Compound & Space group & System & Method & Result & measured \\
\hline
CoN$_2$W & P6$_3$/mmc & - & the learned potential PET-OMATPES, at its own relaxed structure and not DFT's & volume V after geometry optimisation with a machine-learned force field 9.87 A^3/atom; MLIP formation energy (MLIP-relaxed structures) -0.167 eV per atom; MLIP energy above competing phases (MLIP-relaxed structures) 146 meV atom⁻¹ & - \\
NbPO$_5$ (niobium oxyphosphate) & C2/c & - & DD-RSH-CAM with spin-orbit coupling & computed DD-RSH-CAM minimum direct gap minus fundamental gap 0.01 eV & - \\
(10-10) CoFe$_6$PtRh surface & P-3m1 & - & r²SCAN & electron work function 4.31 eV & - \\
Co2Fe6V3O16(PO4) & C2 & - & r²SCAN+U & magnetic moment 0.00 μB per atom & - \\
NiO$_5$SiTh$_3$ & P4/nmm & - & r²SCAN & density 9.46 g/cc; energy of cohesion 7.44 eV per atom; N(E$_F$) 0.229 per eV per atom & - \\
InMg$_3$N$_3$ & P6$_3$/mmc & - & r²SCAN & cell volume per atom 14.8 A^3/atom & - \\
Cd$_2$SeTe & R3m & reaction: release_Se & the RPA on a reaction (on r²SCAN's orbitals) & RPA reaction energy for release of solid Se 1.36 eV per Se atom & - \\
Li4MoO5 & P-1 & (-121) surface & r²SCAN & surface energy γ 0.67 J m⁻² & - \\
AgBHf$_2$O$_6$ & Pc & - & r²SCAN & cell volume per atom 11.8 A^3/atom & - \\
CoGa$_2$Te$_6$V & R-3m & - & r²SCAN+rVV10 & cell volume per atom 27.2 A^3/atom & - \\
AuCu$_4$Ni$_2$Pd$_5$ & P4/mmm & - & r²SCAN & cell volume per atom 13.3 A^3/atom & - \\
AlBiSn$_2$ & P-3 & - & r²SCAN+rVV10 & density 6.38 g/cc; ΔE vs. competing phases 41 meV atom⁻¹; energy of cohesion 3.26 eV per atom; N(E$_F$) 0.17 per eV per atom & - \\
(100) Cu$_4$O$_5$Pd surface & C2/c & - & r²SCAN & surface energy γ 1.17 J m⁻² & - \\
C-type lutetium pyrosilicate & - & - & an optimally tuned hybrid with spin-orbit coupling & computed bandgap energy 8.07 eV & optical gap = 7.15 eV (10 K, exciton peak in synchrotron VUV luminescence excitation) \\
CrMoO$_5$ & P-1 & - & r²SCAN+rVV10 & cell volume per atom 13.2 A^3/atom & - \\
AlFeIn$_2$O$_6$ & Pmmn & - & r²SCAN+U & magnetic moment 0.00 μB per atom & - \\